HSE06 hybrid DFT run on wurtzite zinc sulfide, geometry: r2SCAN finished: calculated least direct gap = 3.44 eV; vs expt.: band gap 3.91 eV (2H, 2 K, gap at Gamma)
revPBE+D3 run on chromium germanium carbide MAX phase (space group P6_3/mmc) finished: formation energy = -0.2 eV/atom
PET-MAD, Reuss's bound at 300 K, on a structure that the potential relaxed and DFT didn't run on chalcopyrite copper gallium diselenide finished: bulk modulus = 61 GPa; vs expt.: bulk modulus 71 GPa (chalcopyrite)
HSE06+D3 run on beryllonite (sodium beryllium phosphate) finished: formation energy = -2.6 eV/atom
r2SCAN0 run on CeOs4P12 (space group Im-3) finished: volume = 15 Å³/atom
DFT (PBEsol) run on 1T-titanium diselenide finished: bulk modulus = 36 GPa
r2SCAN meta-GGA run on Mo2C (space group Pbcn) finished: cohesive energy = 6.42 eV per atom; vs expt.: Mo2C (β, hexagonal, P63/mmc): cohesive energy 7.18 eV per atom (atomization energy from thermochemical data at 298 K)
PET-OMat (a learned potential that was trained on PBE), at its own relaxed structure and not DFT's run on Heusler Pd2HfAl (space group Fm-3m) finished: formation energy = -0.8 eV/atom
DFT (PBEsol) run on Ni31Si12 (space group P321) finished: bulk modulus = 226 GPa
r2SCANh run on cristobalite-type BPO4 (space group I-4) finished: calculated band gap = 9.3 eV
RPBE run on rock-salt rubidium bromide (space group Fm-3m) (remark: without LO-TO splitting) finished: highest zone-center phonon frequency = 62 cm-1; vs expt.: RbBr (Fm-3m): highest zone-centre phonon 88 cm⁻¹ (film, far-infrared transmission)
revPBE run on cubic copper nitride finished: highest phonon at Γ with LO-TO splitting = 614 cm⁻¹, LO phonon at Γ = 614 cm⁻¹
r2SCAN meta-GGA run on wolframite-type MgWO4 (space group P2/c) finished: electronic permittivity = 4.06
revPBE+D3, Reuss's bound, as under hydrostatic pressure run on gray arsenic finished: bulk modulus = 59 GPa; vs expt.: bulk modulus 63.1 GPa (298 K)
rev-vdW-DF2 run on niobium iron antimonide (space group F-43m) finished: lattice constant a = 5.930 Å; vs expt.: a = 5.95 Å (half-Heusler, ceramic)
HSE06 hybrid DFT run on layered perovskite Sr2RuO4 (space group I4/mmm) (remark: in its own antiferromagnetic order) finished: net magnetic moment = 0.0 μB/atom
rVV10 run on K3SmGa3B12S12I (space group P6_322) finished: volume = 21 Å³/atom; vs expt.: volume 21.05 Å³/atom (293 K, diffraction)
LAK run on beryllium carbide (space group Fm-3m) finished: isotropic shear modulus = 251 GPa, isotropic Young's modulus = 539 GPa, isotropic Poisson's ratio = 0.0727, elastic constant C11 = 614 GPa, elastic constant C12 = 8.3 GPa, elastic constant C13 = 8.3 GPa; vs expt.: Young's modulus 314.4 GPa (CaF2 type), Poisson's ratio 0.1 (ceramic, 298 K, hot pressed, 92% dense, 90-96% pure)
revPBE+D3 run on BaGa2Ge2O8 (space group P2_1/c) finished: lattice constant a = 8.941 Å, lattice constant b = 10.014 Å, lattice constant c = 9.236 Å, cell angle β = 90.19 degrees
BEEF-vdW run on spinel MnFe2O4 (space group Fd-3m) finished: net magnetic moment = 0.7 μB/atom; vs expt.: saturation moment per atom 0.629 μB (spinel)
HSEsol run on K3Ta2AsSe11 (space group Cc) finished: lattice constant a = 14.847 Å, lattice constant b = 13.036 Å, lattice constant c = 9.857 Å, cell angle β = 99.74 degrees
B3LYP run on L12-ordered Mn3Ir finished: volume = 15 Å³/atom
r2SCAN meta-GGA run on neodymium phosphate (space group P2_1/c) finished: formation energy = -3.3 eV/atom; vs expt.: formation enthalpy -1965 kJ/mol (monazite, powder, 298.15 K, high temperature drop solution calorimetry)
BLYP run on Zr2Ga (space group I4/mcm) finished: lattice constant a = 6.787 Å, lattice constant c = 5.535 Å; vs expt.: a = 6.708, c = 5.437 Å (diffraction)